Computed values

crystal; space group; system; functional; result; observed
SiGe2C; R3m; -; MACE-MPA-0 (machine-learned potential); formation energy 0.34 eV/atom; -
tin disulfide; -; free-standing 2D crystal; HSE06; ionization potential 7.42 eV; -
Sc2SrSnO6 (scandium strontium tin oxide); No. 146; -; r2SCAN; electron effective mass 0.55 m_e; -
ZrNb2N3; Immm; -; PBE; volume 11.2 Å³/atom; -
BaSrHf2O6 (barium strontium hafnium oxide); No. 25; under an applied pressure of 3 GPa; r2SCAN; electron effective mass 0.48 m_e; -
thortveitite-type indium disilicate; -; lattice parameters set to Y2Si2O7 values; PBEsol; "mean distance to the nearest neighbour 1.754 Å; mean distance from the In site to its 6 nearest neighbours 2.240 Å"; -
Fe-Co-Pt-Ru compound Fe2CoPt2Ru3; No. 25; -; PET-OMat-S (machine-learned potential); bulk modulus 149 GPa; -
rock-salt strontium telluride; No. 225; (111) plane strained biaxially by -3.6%, remaining dimensions unchanged; PBE0; calculated smallest direct gap 3.641 eV; unstrained SrTe (Fm-3m): smallest direct gap = 3.6 eV (optical spectroscopy)